DFT results

HSE gives monoclinic BaGd$_{2}$Si$_{3}$O$_{10}$ in P2$_{1}$/m a calculated smallest direct gap of 6.56 eV. the study of doping limits (r2SCAN+rVV10, against HSE06's band edges) predicts that alpha-gallium germanium telluride has an n-type doping limit (E$_{CBM}$ − E$_{F}$) of 0.03 eV and a p-type dopability limit above the valence band edge of -0.92 eV. r²SCAN gives a (110) slab of trirutile-type magnesium tantalate an E$_{ad}$ (intact H$_{2}$, r2SCAN) of -0.24 eV. r²SCAN predicts that LaFeRhSi2 in P4/nmm (no spin) has a ΔH$_{f}$ of -0.8 eV per atom. r2SCAN+rVV10 gives monoclinic AgMgInSe$_{3}$ in Cm a magnetic moment per atom of 0.0 μ_B/atom. r2SCAN+rVV10 gives the (211) surface of cubic BaTiO3 in Pm-3m (remark: the crystal distorts in a learned potential) a CBM depth below vacuum (semi-local functional) of 3.95 eV and an ionisation energy I at the semilocal level of 6.14 eV. As measured, BaTiO3 (phase not stated) has an electron affinity of 3.82 eV (conduction band minimum relative to vacuum). r²SCAN predicts that hexagonal La$_{2}$NBr in P6$_{3}$/mmc has a bulk modulus B$_{0}$ of 72 GPa. r²SCAN predicts that hexagonal potassium chromite in P6$_{3}$/mmc has a largest atomic magnetic moment of 2.44 μB, a saturation magnetization of 0.00 T and a ferromagnetic stabilization energy relative to the lowest competing magnetic order of -12 meV per magnetic atom. r²SCAN gives Ba4As3 in I-43d (remark: with most of the surface rearranged) a degree of elongation of the equilibrium particle shape of 1, a flatness of the crystal's equilibrium form of 1, a fraction of the Wulff shape covered by the predominant {hkl} family of 100 %, an average surface energy of the equilibrium crystal shape of 0.33 J/m^2, a formation energy of a 5 nm nanoparticle of -1.197 eV per atom and a sphericity (Wulff construction) of 0.81. r²SCAN predicts that rhombohedral ErWC$_{2}$ in R$\bar{3}$m has a ΔH$_{f}$ of -0.3 eV per atom. r²SCAN gives TiPt7 in I4/mmm a modulus of rigidity (G) of 85 GPa and a Young's modulus of 231 GPa. r²SCAN predicts that a (010) slab of orthorhombic TaNi$_{3}$ in Pmmn (without spin polarization) has an E$_{vac}$ − E$_{F}$ of 4.9 eV. r2SCAN+rVV10 gives YGa in Cmcm (no spin) a volume per atom of 24 Å^3/atom. In the lab, YGa (Cmcm) shows a volume of 23.79 Å³/atom (diffraction). r²SCAN gives NbFe3Ni12 in P4/mmm a lowest energy change on exchanging the positions of two dissimilar atoms of 0.56 eV. r²SCAN predicts that the (201) surface of DyNiSn in Pnma (no spin) has a surface formation energy of 1.3 J/m^2. HSE06, as a correction to r2SCAN+rVV10 predicts that a (110) slab of monoclinic CuNbO$_{3}$ in C2/m has an ionization energy I from DFT-HSE06 of 7.09 eV and a hybrid-functional (HSE06) electron affinity at the most stable facet of 4.84 eV.